Calculations on wurtzite gallium monoarsenide (P6_3mc) with DFT (LDA) yield an aggregate compressional wave velocity VP of 4.990 km/s, a transverse elastic wave velocity in the polycrystal of 2.848 km/s and a Debye temperature from elastic constants of 334.7 K. In the lab, GaAs (F-43m) shows a longitudinal speed of sound of 5.2 km/s (293 K) and a transverse speed of sound of 3.35 km/s (300 K). In the lab, GaAs (zincblende, F-43m) shows a Debye temperature of 346 K (from elastic constants). With DFT-r2SCAN, we obtain for HgNa2SiO4 (C222_1) (remark: doubtful: two programs disagree under PBEsol) a hole eff. mass (directional harmonic avg.) of 3.130 m₀. With PBE+D3(BJ), we obtain for ZnBeS2 (P3m1) (remark: doubtful: it includes the strain energy of another functional's geometry) a heat of formation of -0.96 eV/atom. Calculations on Co4RuSi10 (R-3m) (uniaxial strain ε = -3% along [0001]) with DFT (LDA) yield an electronic density of states near the Fermi level (within about 0.4 eV) of 0.394 states/eV per atom. Calculations on Bi2O2Se (I4/mmm) (-0.8% biaxial strain in the (110) plane) with RPBE yield an average volume per atom of 20.1 Å^3/atom. Experiment gives unstrained Bi2O2Se (I4/mmm) a volume of 18.49 Å³/atom (diffraction). With B3LYP, we obtain for PbSb2O6 (lead metaantimonate) (R-3m) a calculated minimum direct energy gap of 3.789 eV. With DFT-PBEsol, we obtain for hexagonal FeTe (P63/mmc) a magnetic moment per atom of 0.73 μB/atom. With DFT-r2SCAN, we obtain for Al4In3NAs6 (R3m) a heat of formation of -0.35 eV/atom. With SevenNet-0 (machine-learned potential), we obtain for Ni2CoFe (F-43m) (6 GPa) an average volume per atom of 10.5 Å^3/atom. Calculations on AlBN2 (P3m1) (-2.4% biaxial strain in the (0001) plane) with DFT-PBEsol yield an a-axis lattice constant of 2.783 Å, a cell parameter along the c axis of 4.708 Å, a mass per unit volume of 3.461 g/cm³, a mean nearest-neighbor separation of 1.628 Å, a minimum distance from Al to its nearest neighbors of 1.782 Å and a longest center-to-vertex distance in the Al coordination polyhedron of 1.889 Å. Calculations on WS2 (tungsten(IV) sulfide) (P6_3/mmc) ((0001)-plane biaxial strain: +1.5%) with DFT (LDA) yield a calculated minimum direct energy gap of 1.643 eV. In experiments on unstrained WS2 (P63/mmc), the smallest direct gap is 1.97 eV (spectroscopic ellipsometry). Calculations on FePd (iron palladium) (P-6m2) with DFT-PBE yield a calculated VBM–CBM gap of 0.00 eV. With PET-MAD-S 1.6 (machine-learned potential), we obtain for CrTeO6 (P4mm) an average volume per atom of 12.9 Å^3/atom. Calculations on chalcopyrite CGSe (1 GPa) with PET-OMat-S (machine-learned potential) (remark: without LO-TO splitting) yield a top zone-centre optical mode of 235 cm-1. In experiments on CuGaSe2 (chalcopyrite, I-42d) at ambient pressure, the highest zone-centre phonon is 273 cm⁻¹ (single crystal, E mode, Raman). With PBE+D3(BJ), we obtain for beta-indium(II) selenide (P6_3/mmc) a minimum optical phonon frequency ω_min at the Γ point (imaginary modes negative) of 17.92 cm-1. Calculations on a nanosheet of ScAsSe2Te (at the lattice parameters of ScSbSe2Te) with HSEsol (remark: doubtful) yield an electron affinity χ of 4.67 eV. With DFT-PBE, we obtain for Ru4Co (R-3m) (-1.2% biaxial strain in the (0001) plane) an electronic density of states near the Fermi level (within about 0.2 eV) of 1.259 states/eV per atom, an electron spin polarization in an energy window around EF of -5.99 %, a maximum local spin moment of 1.409 μ_B, a strain energy per atom of 8.096 meV per atom and a half-trace of the in-plane stress tensor (compression negative) of -8.358 GPa. Calculations on AgF2 (argentic fluoride) (P4_2/mnm) with PET-MAD-S 1.6 (machine-learned potential) (remark: doubtful: it includes the strain energy of another functional's geometry) yield a heat of formation of -1.28 eV/atom. When AgF2 (Pbca) is measured, the formation enthalpy is -360.1 kJ/mol (at 298 K, from a thermochemical table). Calculations on SbSI (antimony sulphoiodide) (Pnma) ((001)-plane biaxial strain: -1%) with PBE+D3(BJ) yield an average volume per atom of 28.5 Å^3/atom. In experiments on unstrained SbSI (Pnma), the volume is 29.49 Å³/atom (diffraction). Calculations on VHfO4 (P2_1/c) with DFT-HSE06 yield a magnetic moment per atom of 0.17 μB/atom. Calculations on cubic barium metatitanate (+1.8% [001]/[110] shear strain) with DFT-PBE (remark: doubtful) yield a hole eff. mass (directional harmonic avg.) of 1.168 m₀. With DFT-PBE, we obtain for Co3Ni5B4 (Amm2) (-1% biaxial strain in the (001) plane) an average volume per atom of 8.6 Å^3/atom. With DFT-PBEsol, we obtain for Sr2SeSO2 (R3m) an average volume per atom of 21.3 Å^3/atom. With DFT-r2SCAN, we obtain for zinc-blende BeS (F-43m) an average volume per atom of 14.4 Å^3/atom.